Simulation summary

When trigonal ZrSSe [#156] is calculated with rSCAN (remark: doubtful: it includes the strain energy of another functional's geometry), the E_form is -1.70 eV atom⁻¹.
When BaSrNb6O12 [R3m] is calculated with SevenNet-0 (machine-learned potential), the atomic volume is 12.7 Å^3/atom.
When orthorhombic CsAsO2 [#57] is calculated with DFT (r2SCAN), the atomic volume is 22.6 Å^3/atom.
We ran DFT (PBE) on a Ru atom occupying a Co lattice site (Ru_Co) (next to 4 Co, 4 Mo and 4 Rh) in tetragonal TiMoRh3Co3 [#99] (substituted fraction x = 1/12) and found that its D(E) averaged from about 0.4 eV below to about 0.4 eV above EF is 0.876 states/eV per atom.
We ran HSEsol on orthorhombic Si6CGe5 [#25] (remark: doubtful: the step to a band edge, which was taken from another method's bands, may not hold here) and found that its calculated energy of the lowest unoccupied state relative to the highest occupied state is 0.000 eV.
We ran DFT (r2SCAN) on a neutral Cu interstitial (Cu_i) in rhombohedral BAlSb2 [#160] (28-atom cell, chemical potentials of the pure elements) and found that its E_form is 1.57 eV.
When neutral S on the Sn site (S_Sn) (next to 2 S and 4 Se) in a sheet of SnSSe (36-site supercell) is calculated with HSE06@PBE, the ionization energy is 6.70 eV.
We ran rVV10 on an atomically thin sheet of triclinic MnSb2F12 [#2] (2L) and found that its average electron effective mass is 0.77 m_e.
We ran DFT (PBE) on L12 Fe3Ga and found that its D(E) averaged from about 0.2 eV below to about 0.2 eV above EF is 0.429 states/eV per atom, its mean Fermi speed is 2.905 10⁵ m/s and its max. atomic spin moment ms is 2.431 μ_B. When Fe3Ga (Fm-3m) is measured, the ordered moment is 2.5 μB (for Fe).
When cubic Cu3AgBr4 [#215] is calculated with PW91 (remark: doubtful: it includes the strain energy of another functional's geometry), the E_mix (ref. AgBr and CuBr, both F-43m) is 8.141 meV atom⁻¹.
When monoclinic PtGeO3 [#9] is calculated with DFT (PBEsol), the cell length a is 4.373 Å, the b lattice parameter is 11.74 Å, the cell parameter along the c axis is 5.051 Å, the density ρ is 8.929 g/cm^3, the mean NN distance is 1.919 Å and the angle β between the conventional lattice vectors a and c is 115.0 deg.
We ran DFT (PBE) on orthorhombic InGa2PAs2 [#44] and found that its mean separation ⟨d⟩ between indium and its 4 closest neighbors is 2.617 Å.
We ran DFT (PBEsol) on cubic Si3C5 [#215] and found that its cell length a is 4.178 Å.
When the (001) facet of body-centered tetragonal Sn [#139] (slab thickness = 10.5 Å) is calculated with DFT (PBE), the E_vac − EF is 4.04 eV. Experiment gives Sn (phase not stated) a work function of 4.4 eV (value at 0 K).
When the (001) facet of orthorhombic NiAl2 [#71] (slab thickness = 12.0 Å) is calculated with DFT (PBEsol), the surface energy γ is 1.70 J/m².
We ran PET-MAD-S 1.6 (machine-learned potential) on rhombohedral V3Sb2 [#166] and found that its atomic volume is 17.8 Å^3/atom.